Calculated properties

Calculations on EuIr$_2$Sb$_2$ (I4/mmm) with SevenNet-l3i5 (machine-learned potential) yield a formation energy of -0.5 eV per atom.
With r²SCAN+rVV10, we obtain for C3H3BrO2 (Cmc21) (at 4 GPa) (remark: doubtful) a mean electron effective mass of 2.48 electron masses.
With r2SCAN, we obtain for UBC (Cmcm) (remark: without LO-TO splitting) a highest zone-center phonon frequency of 952 cm⁻¹.
With r2SCAN, we obtain for ordered Hg$_{0.8}$Zn$_{0.2}$Se$_{0.2}$Te$_{0.8}$ (Cm) (remark: without LO-TO splitting) a highest zone-center phonon frequency of 198 cm⁻¹.
With rVV10, we obtain for FeGe$_2$C$_6$P$_6$ (P-31m) a computed smallest direct gap of 0.887 eV.
Calculations on ordered Cd$_{0.2}$Hg$_{0.4}$Zn$_{0.4}$Te (R3m) with r2SCAN yield a formation energy of -0.4 eV per atom.
With r2SCAN, we obtain for ordered Hf$_{0.8}$Zr$_{0.2}$S$_{1.2}$Se$_{0.8}$ (P3m1) (remark: doubtful: it includes the strain energy of another functional's geometry) a formation energy of -1.7 eV per atom.
Calculations on Ca$_2$Ir$_4$InGe$_3$ (P-4m2) (ε = -3.6% along [001], all other strain components zero) with MACE-MPA-0 (machine-learned potential) yield an energy relative to the unstrained cell of 14.05 meV/atom and a uniaxial stress, positive in tension of -6.813 GPa.
Calculations on ZrPdSb (Pnma) with PET-OMat-S (machine-learned potential) yield a volume of 20 Å³ per atom. In the lab, it shows a volume of 19.17 Å³/atom (diffraction).
Calculations on NbFeIr$_2$ (P4/mmm) with HSE06 (remark: doubtful) yield a shear modulus (Hill average) of 125.3 GPa, a Young's modulus (Hill average) of 324.8 GPa, an elastic constant C11 of 368.2 GPa, an elastic constant C12 of 196.5 GPa, an elastic constant C13 of 210.2 GPa and an elastic constant C33 of 430.4 GPa.
With MACE-MPA-0 (machine-learned potential), we obtain for Fe$_2$Pt$_3$Cu$_2$ (C2/m) a lowest optical phonon at the zone centre (negative if imaginary) of 63.24 cm⁻¹.
Calculations on ordered Al$_{0.625}$Ga$_{0.375}$P$_{0.75}$Sb$_{0.25}$ (Cm) (lattice fixed to that of Al$_5$Ga$_3$As$_6$Sb$_2$) with HSE06 yield a computed smallest direct gap of 0.951 eV.
With r²SCAN+D3(BJ)-ATM, we obtain for C10H10Cl4N2Zn (P21/c) a mean electron effective mass of 4.40 electron masses.
Calculations on C7H5N (Pc) with PET-OMAD-S+D3(BJ) (machine-learned potential) yield a formation energy of 0.2 eV per atom.
Calculations on TiMnCoPt (Pmmm) with LDA (remark: doubtful) yield a formation energy of -0.5 eV per atom.
Calculations on ordered Sn$_{1.5}$Ge$_{0.5}$C$_5$ (R3m) with r2SCAN yield a formation energy of 1.3 eV per atom.
Calculations on NpTe (Fm-3m) with PBEsol yield a volume of 28 Å³ per atom.
Calculations on SrBi2Se6 (P-31m) with PBEsol yield a volume of 31 Å³ per atom.
With r2SCAN, we obtain for TaNb$_4$TiC$_3$ (Cm) a volume of 14 Å³ per atom.
Calculations on ordered SrTe$_{0.25}$Se$_{0.75}$ (Imma) with HSE06 yield a density of 4.560 g/cm³, a mean distance to the nearest neighbour of 3.131 Å, a lattice constant a of 6.392 Å, a lattice constant b of 6.395 Å and a lattice constant c of 25.48 Å.
Calculations on Co$_3$PtNi$_4$ (Cm) with EAM (force field) yield a lowest optical phonon at the zone centre (negative if imaginary) of 71.63 cm⁻¹.
With r2SCAN, we obtain for Mn$_2$CoPd (P4/mmm) a density of states within about 0.2 eV of the Fermi level of 0.605 states/eV per atom, a spin polarisation near the Fermi level of -50.65 % and a largest spin moment on one atom of 3.760 μB.
With r2SCAN, we obtain for ordered Cs$_2$Mg$_{0.5}$Cd$_{0.5}$Ge (C2/m) a transverse speed of sound in a polycrystal of 1.163 km/s and an elastic Debye temperature of 111.3 K.
Calculations on MoVTe$_4$ (P-3m1) (+2% (0001) biaxial strain) with rev-vdW-DF2 yield a computed band gap of 0.0 eV.